DFT results

crystal & space group & system & method & remark & result & experimental value \\
\hline
BeZnO$_{2}$ & #156 & -1% uniaxial deformation along [1$\bar{1}$00] & PBE & - & lattice constant a 2.952 Å; lattice constant c 5.020 Å; density 4.629 g/cm³; mean distance to the nearest neighbour 1.726 Å; shortest distance from Zn to its first shell of neighbours 1.944 Å; longest distance from Zn to its first shell of neighbours 1.969 Å & - \\
MnFePt$_{6}$ & #123 & ε$_{biax}$ = -0.8% in the (100) plane & PET-OMat-S (machine-learned potential) & - & volume 15 Å³ per atom & - \\
SnSrTi$_{2}$O$_{6}$ & #225 & - & PBEsol & doubtful & hole mass (harmonic mean over directions) 0.681 m_e & - \\
Na$_{6}$PBi & #187 & - & HSE06 & - & computed smallest direct gap 0.276 eV & - \\
YCo$_{4}$B$_{4}$ & #137 & - & PBE & - & volume 10 Å³ per atom & - \\
ScLa$_{2}$AlO$_{6}$ & #146 & - & PBEsol & - & computed band gap 3.9 eV & - \\
YTi2Si2 & P-3m1 & - & PET-OMat-S (machine-learned potential) & - & elastic constant C44 47.77 GPa & - \\
TiSn3S6Se2 & Cm & - & PBEsol & - & formation energy -0.6 eV per atom & - \\
Hf3Ta2S6Se4 & P3m1 & +1.2% biaxial strain in the (0001) plane & PBE+D3(BJ) & - & volume 22 Å³ per atom & - \\
Cu$_{2}$ScAlO$_{4}$ & #12 & - & r2SCAN & doubtful & hole mass (harmonic mean over directions) 5.324 m_e & - \\
Ta$_{2}$HfTiO$_{8}$ & #71 & - & PBEsol & - & formation energy -3.0 eV per atom & - \\
K$_{2}$NCl & #187 & - & PET-MAD-S 1.6 (machine-learned potential) & - & volume 27 Å³ per atom & - \\
InBSbAs & #160 & - & PET-MAD-S 1.6 (machine-learned potential) & without LO-TO splitting & highest zone-center phonon frequency 644 cm⁻¹ & - \\
Ta & #225 & - & MS2 & - & volume 18 Å³ per atom & Ta (P-421m): volume = 18.44 Å³/atom (295 K, diffraction) \\
Ag$_{2}$Li$_{4}$BiSb & #129 & -1% uniaxial deformation along [100] & PBEsol & - & lattice constant c 15.20 Å; density 6.747 g/cm³; mean distance to the nearest neighbour 2.853 Å; shortest distance from Bi to its first shell of neighbours 2.898 Å; longest distance from Bi to its first shell of neighbours 3.050 Å; mean transverse strain 0.325 % & - \\
Pt$_{2}$Cu$_{3}$ & #164 & - & r2SCAN & - & computed band gap 0.0 eV & - \\